First-principles data

We ran DFT (LDA) on SnSiGe2 [R3m] (-0.8% biaxial strain in the (0001) plane) and found that its lattice constant a is 4.054 Å, its lattice constant c is 40.33 Å, its density is 5.069 g/cm³, its mean distance to the nearest neighbour is 2.452 Å, its shortest distance from Ge to its first shell of neighbours is 2.371 Å and its longest distance from Ge to its first shell of neighbours is 2.623 Å. When monoclinic hafnium tungsten molybdenum nitride (HfWMo₂N₄) [C2/m] (+1% isotropic strain within the (001) plane) is calculated with DFT-r2SCAN, the lattice constant a is 12.60 Å, the lattice constant b is 2.952 Å, the lattice constant c is 4.991 Å, the density is 11.92 g/cm³, the mean distance to the nearest neighbour is 2.195 Å and the shortest distance from W to its first shell of neighbours is 2.206 Å. When monoclinic platinum palladium silicide (Pt₃PdSi₄) [Pm] is calculated with DFT-PBEsol, the lattice constant a is 5.558 Å, the lattice constant b is 3.578 Å, the lattice constant c is 5.955 Å, the density is 11.27 g/cm³, the mean distance to the nearest neighbour is 2.422 Å and the β of the conventional cell is 90.11 °. We ran PBE+D3(BJ) on tetragonal F₄GaH₄N [I4/mcm] and found that its lattice constant a is 5.321 Å, its lattice constant c is 12.82 Å, its density is 2.996 g/cm³ and its mean distance to the nearest neighbour is 1.463 Å. We ran rVV10 on rhombohedral GeSb₂SeTe₃ [R3m] (-0.5% isotropic strain within the (0001) plane) and found that its lattice constant a is 4.268 Å, its lattice constant c is 41.49 Å, its density is 5.921 g/cm³, its mean distance to the nearest neighbour is 2.966 Å, its shortest distance from Sb to its first shell of neighbours is 2.876 Å and its longest distance from Sb to its first shell of neighbours is 3.227 Å. When elemental ruthenium (Ru) (+2% isotropic strain within the (0001) plane) is calculated with DFT-PBEsol, the lattice constant a is 2.745 Å, the lattice constant c is 4.198 Å, the density is 12.25 g/cm³, the mean distance to the nearest neighbour is 2.630 Å, the shortest distance from Ru to its first shell of neighbours is 2.630 Å and the longest distance from Ru to its first shell of neighbours is 2.745 Å. When unstrained Ru (P63/mmc) is measured, a = 2.704, c = 4.279 Å (293 K, graphical extrapolation from 303 K, X-ray diffraction). When unstrained Ru (hexagonal, P63/mmc) is measured, the density is 12.4 g/cm³. We ran DFT-PBE on trigonal rubidium palladium carbide (Rb₂PdC₂) [P3̄m1] and found that its lattice constant a is 5.456 Å, its lattice constant c is 5.296 Å, its density is 3.666 g/cm³, its mean distance to the nearest neighbour is 2.190 Å, its shortest distance from C to its first shell of neighbours is 1.273 Å and its longest distance from C to its first shell of neighbours is 1.273 Å. When it is measured, a = 5.323, c = 5.299 Å (4 K, neutron powder diffraction). We ran DFT-PBE on CoNiGeSi [P21] (+1% biaxial strain in the (001) plane) and found that its lattice constant a is 4.625 Å, its lattice constant b is 4.604 Å, its lattice constant c is 4.541 Å, its density is 7.499 g/cm³, its mean distance to the nearest neighbour is 2.380 Å and its shortest distance from Ge to its first shell of neighbours is 2.393 Å. When Sr2TaSnO6 [P4/mmm] (at 5 GPa) is calculated with DFT-r2SCAN, the lattice constant a is 5.705 Å, the lattice constant c is 4.022 Å, the density is 7.241 g/cm³, the mean distance to the nearest neighbour is 2.178 Å and the mean distance from the Ta site to its 6 nearest neighbours is 2.010 Å. When rhombohedral zinc manganese oxide (ZnMnO₃) [R3̄] is calculated with PBE+U, the lattice constant a is 5.047 Å and the lattice constant c is 13.96 Å. Experiment gives it a = 4.965, c = 13.785 Å (powder neutron diffraction). When rhombohedral BiSbTe₃ [R3m] (under an applied pressure of 8 GPa) is calculated with DFT-PBEsol, the lattice constant a is 3.977 Å, the lattice constant c is 30.04 Å, the density is 8.642 g/cm³, the mean distance to the nearest neighbour is 3.028 Å, the shortest distance from Sb to its first shell of neighbours is 2.989 Å and the longest distance from Sb to its first shell of neighbours is 3.053 Å. We ran PBE+U on La4CuFeO8 [Cmmm] and found that its lattice constant a is 5.526 Å, its lattice constant b is 12.80 Å and its lattice constant c is 5.556 Å. We ran DFT-PBEsol on rhombohedral hafnium zirconium carbide (HfZrC₂) [R3̄m] (+2% isotropic strain within the (0001) plane) and found that its lattice constant a is 3.345 Å, its lattice constant c is 15.88 Å, its density is 9.508 g/cm³, its mean distance to the nearest neighbour is 2.336 Å, its shortest distance from C to its first shell of neighbours is 2.331 Å and its longest distance from C to its first shell of neighbours is 2.352 Å. We ran rev-vdW-DF2 on orthorhombic barium lead oxide (BaPbO₂) [Pma2] (uniaxial strain ∥ [100]: +2%) and found that its lattice constant a is 5.346 Å, its lattice constant b is 5.563 Å, its lattice constant c is 5.422 Å, its density is 7.754 g/cm³, its mean distance to the nearest neighbour is 2.360 Å and its shortest distance from O to its first shell of neighbours is 2.245 Å. When hexagonal SSeW [P6̄m2] (-2% isotropic strain within the (0001) plane) is calculated with PBE+D3(BJ), the lattice constant a is 3.151 Å, the lattice constant c is 12.55 Å, the density is 9.073 g/cm³, the mean distance to the nearest neighbour is 2.461 Å, the shortest distance from S to its first shell of neighbours is 2.407 Å and the longest distance from S to its first shell of neighbours is 2.407 Å. When tetragonal tantalum vanadium sulfide (TaVS₅) [I4mm] (under an applied pressure of 2 GPa) is calculated with DFT-PBEsol, the lattice constant a is 6.236 Å, the lattice constant c is 10.73 Å, the density is 3.120 g/cm³, the mean distance to the nearest neighbour is 2.186 Å, the shortest distance from V to its first shell of neighbours is 2.128 Å and the longest distance from V to its first shell of neighbours is 2.206 Å. When tetragonal PbSe₄SiZn [I4̄] is calculated with DFT-r2SCAN, the lattice constant a is 5.482 Å, the lattice constant c is 13.53 Å, the density is 5.035 g/cm³ and the mean distance to the nearest neighbour is 2.414 Å. When orthorhombic titanium tungsten oxide (TiWO₅) [Pmn2₁] (+1% isotropic strain within the (001) plane) is calculated with DFT-PBEsol, the lattice constant a is 3.829 Å, the lattice constant b is 3.890 Å, the lattice constant c is 12.46 Å, the density is 5.577 g/cm³, the mean distance to the nearest neighbour is 1.811 Å and the shortest distance from O to its first shell of neighbours is 1.697 Å. When Hf3TiO8 [I-42m] is calculated with DFT-PBEsol, the lattice constant a is 4.984 Å, the lattice constant c is 10.29 Å, the density is 9.237 g/cm³ and the mean distance to the nearest neighbour is 1.970 Å. When cubic intermetallic MgCo₁₆Al₁₂ [I4̄3m] is calculated with DFT-PBE, the lattice constant a is 8.967 Å. When rhombohedral CGeSSn [R3m] (under an applied pressure of 8 GPa) is calculated with DFT-PBEsol, the lattice constant a is 3.947 Å, the lattice constant c is 15.23 Å, the density is 5.709 g/cm³, the mean distance to the nearest neighbour is 2.151 Å, the shortest distance from C to its first shell of neighbours is 2.007 Å and the longest distance from C to its first shell of neighbours is 2.007 Å. We ran DFT (LDA) on orthorhombic CsHgSbSe₃ [Cmc2₁] and found that its lattice constant a is 4.219 Å, its lattice constant b is 15.24 Å, its lattice constant c is 11.10 Å, its density is 6.439 g/cm³, its mean distance to the nearest neighbour is 2.776 Å and its shortest distance from Cs to its first shell of neighbours is 3.512 Å. We ran rev-vdW-DF2 on Sn6S [P-31c] and found that its lattice constant a is 6.271 Å, its lattice constant c is 10.83 Å, its density is 6.704 g/cm³, its mean distance to the nearest neighbour is 2.859 Å, its shortest distance from S to its first shell of neighbours is 2.859 Å and its longest distance from S to its first shell of neighbours is 2.859 Å. When cubic lead(II) zirconate [Pm3̄m] (relaxed from Pm-3m) is calculated with DFT-r2SCAN, the lattice constant a is 4.161 Å, the density is 7.982 g/cm³, the mean distance to the nearest neighbour is 2.253 Å and the shortest distance from Pb to another atom is 2.943 Å. In experiments on it, a = 4.16 Å (cubic perovskite, paraelectric, 523 K) and the density is 7.9826 g/cm³ (cubic perovskite, 520 K, X-ray density from lattice constant).